Calculated properties

[LDA] Fe-langasite Sr3Fe3Si2NbO14, ↑↑↓ spin order (remark: doubtful: differences from other cells or methods may come from unequal k-meshes, smearings or other settings): highest spin moment of any atom = 3.817 Bohr magnetons; vs lab value: Sr3Fe3Si2NbO14 (P321): ordered moment = 3.87 μB (for Fe, 1.8 K, neutron powder diffraction)
[HSE06] molybdenum trifluoride (MoF3) (Pm-3m, #221): calculated band gap = 2.7 eV
[LDA] Ag1 Al4 Co3 (P3m1, #156), lattice fixed to that of Co3CuAl4: net magnetization = 0.3 μ_B/atom
[PBEsol+D3] Al2 As3 In2 P1 (Cmmm, #65): D(E) averaged from about 0.2 eV below to about 0.2 eV above E_F = 0.477 states/eV per atom
[r²SCAN] Ca2MgNi4Al3 (P-4m2), -0.8% uniaxial strain along [001]: calculated band gap = 0.0 eV
[r²SCAN] Au3 Zr5 (P4/mmm, #123): lowest q = 0 optical phonon frequency ν_opt (minus sign if imaginary) = 45.00 cm⁻¹
[r²SCAN] YSc4Ir5 (P4/mmm), +2.4% biaxial strain in the (001) plane: mean atomic volume = 18 Å³ per atom
[r²SCAN] Ag6 Au1 (R-3m, #166), P = 2.5 GPa: mean atomic volume = 17 Å³ per atom
[r²SCAN] Co3 Mn2 Ni5 (P4/mmm, #123): D(E) averaged from about 0.2 eV below to about 0.2 eV above E_F = 0.662 states/eV per atom, spin polarization near the Fermi level = -52.39 %, highest spin moment of any atom = 3.445 Bohr magnetons
[r²SCAN] As4 B3 Ga3 Sb2 (P3m1, #156), (0001) plane strained biaxially by -1.2%: a = 3.766 Å, c = 19.02 Å, crystallographic density D_x = 5.576 g cm⁻³, mean NN distance = 2.274 Å, distance from antimony to the closest atom in its first coordination shell = 2.280 Å, longest Sb bond length in the first coordination shell = 2.492 Å
[r2SCAN+D3(BJ)] Au1 Ba1 (Pnma, #62): D(E) averaged from about 0.2 eV below to about 0.2 eV above E_F = 0.632 states/eV per atom
[GGA-PBEsol] Ag5 Al1 Co1 (I4mm, #107): net magnetization = 0.2 μ_B/atom
[HSE06] Pt1 S4 Sn1 (P2/c, #13): total energy with respect to the Imma-ordered phase = -9.463 meV per atom
[LDA] Fe3 Nb1 Ta2 (P4/mmm, #123): formation energy = -0.2 eV atom⁻¹
[r²SCAN] Cd2 La5 Sn1 (I4/mcm, #140), (001) plane strained biaxially by -3.6%: D(E) averaged from about 0.4 eV below to about 0.4 eV above E_F = 1.311 states/eV per atom, energy relative to the unstrained structure = 15.66 meV per atom, ⟨σ_∥⟩ (tension positive) = -1.328 GPa
[LDA] Ni2 Ru1 W1 (I4/mmm, #139) (remark: doubtful: it includes the strain energy of another functional's geometry): formation energy = 0.0 eV atom⁻¹